First-principles data

anticotunnite lithium sulphide (-1% biaxial strain in the (100) plane) was studied in DD-r²SCANH, where its computed band gap equals 6.0 eV. Within DFT (PBEsol), tetragonal KSrZr$_{2}$O$_{6}$ in P4/mmm, no. 123 is found to have a computed band gap of 0.0 eV. Within hybrid DFT (HSE06), Pb3SSe2 in C2/m is found to have a computed band gap of 0.8 eV. rhombohedral HgIn$_{4}$As$_{4}$Se in R3m, no. 160 (on the lattice of HgIn4As4S) was studied in hybrid DFT (HSE06), where its computed band gap equals 0.4 eV. rhombohedral CaAgSCl in R$\bar{3}$m, no. 166 was studied in DFT (LDA), where its computed band gap equals 1.8 eV. Within hybrid DFT (HSE06), tetragonal Nb$_{2}$MoCo in P4/mmm, no. 123 (+1.2% uniaxial strain along [001]) is found to have a computed band gap of 0.0 eV. Within hybrid DFT (HSE06), Ba2O8I3Br in C2 is found to have a computed band gap of 2.5 eV. monoclinic Rb$_{2}$LaBiTe$_{3}$S in Pm, no. 6 was studied in DFT (r2SCAN), where its computed band gap equals 2.0 eV. monoclinic V$_{2}$Au in C2/m, no. 12 (-1.6% uniaxial strain along [001]) was studied in hybrid DFT (HSE06), where its computed band gap equals 0.0 eV. Within HISS, monoclinic HgPb$_{2}$Cl$_{4}$ in C2/m, no. 12 is found to have a computed band gap of 3.1 eV. B3As2Sb in Imm2 (+2.4% biaxial strain in the (010) plane) was studied in r²SCAN+rVV10, where its computed band gap equals 1.0 eV. monoclinic Rb$_{2}$AuCuSe$_{2}$ in C2/m, no. 12 (+1% uniaxial strain along [001]) was studied in HISS, where its computed band gap equals 2.7 eV. Within DFT (r2SCAN), ZrAgPdAu in Pmmm (on the lattice of ZrRhPdAu) is found to have a computed band gap of 0.0 eV. orthorhombic Cu$_{2}$CdHfSe$_{2}$Te$_{2}$ in Fmm2, no. 42 (-0.5% biaxial strain in the (001) plane) was studied in hybrid DFT (HSE06), where its computed band gap equals 1.6 eV. Within DFT (LDA), trigonal ReMoS$_{3}$Te in P3m1, no. 156 is found to have a computed band gap of 0.0 eV. Within hybrid DFT (HSE06), rhombohedral FrBiBr$_{6}$ in R$\bar{3}$, no. 148 is found to have a computed band gap of 1.2 eV. Mg2CdSc6Hg3 in Cmmm was studied in DFT (PBEsol), where its computed band gap equals 0.0 eV. Experiment gives BN (3-layer polytype, R3m) at ambient pressure an optical gap of 5.95 eV (8 K, micro-photoluminescence). r-boron nitride (at 1 GPa) was studied in r²SCAN+rVV10, where its computed band gap equals 4.6 eV. Experiment gives BiSeBr (Pnma) an optical gap of 1.54 eV (light polarised E perpendicular to c). hexagonal BiSeBr (bismuth selenobromide) in P6$_{3}$mc, no. 186 was studied in HSE06+D3, where its computed band gap equals 2.0 eV. monoclinic KLa$_{2}$NbO$_{6}$ in C2/m, no. 12 (-1.5% biaxial strain in the (010) plane) was studied in optB88-vdW, where its computed band gap equals 3.8 eV. Within DD-PBE0, tetragonal ordered Rb$_{0.5}$Na$_{0.5}$LiSe in P4mm, no. 99 is found to have a computed band gap of 3.5 eV. rhombohedral In$_{3}$Al$_{4}$P$_{7}$ in R3m, no. 160 (on the lattice of In3Al4As7) was studied in vdW-DF-cx, where its computed band gap equals 1.0 eV. tetragonal NiCu$_{4}$Al$_{5}$ in P4/mmm, no. 123 was studied in LDA (VWN), where its computed band gap equals 0.0 eV. monoclinic ordered AlSi$_{0.25}$Ge$_{0.75}$P in Cm, no. 8 (-2% biaxial strain in the (001) plane) was studied in DFT (r2SCAN), where its computed band gap equals 0.8 eV. Within hybrid DFT (HSE06), tetragonal SrCu$_{2}$Te$_{2}$ in I4/mmm, no. 139 is found to have a computed band gap of 1.2 eV. Within DFT (r2SCAN), rhombohedral BaPt$_{2}$In in R$\bar{3}$m, no. 166 is found to have a computed band gap of 0.0 eV. Within PBEsol+DMFT, Hf3TiSn2 in Fmm2 is found to have a computed band gap of 0.0 eV. Within DFT (LDA), monoclinic Ba$_{2}$CaMgZn$_{2}$Se$_{6}$ in C2/m, no. 12 is found to have a computed band gap of 1.8 eV. As measured, La2O3 (P-3m1) has a band gap of 5.4 eV. rhombohedral La$_{2}$O$_{3}$ (lanthana) in R$\bar{3}$c, no. 167 was studied in DFT (r2SCAN), where its computed band gap equals 4.2 eV. orthorhombic TiMoCN in Pmm2, no. 25 was studied in DFT (r2SCAN), where its computed band gap equals 0.0 eV. tetragonal InCu$_{2}$PSe$_{4}$ in I$\bar{4}$2m, no. 121 was studied in r²SCAN+D4+SOC, where its computed band gap equals 0.3 eV. tetragonal Ti$_{2}$ZnNi$_{3}$Al$_{2}$ in P$\bar{4}$m2, no. 115 was studied in WC, where its computed band gap equals 0.0 eV.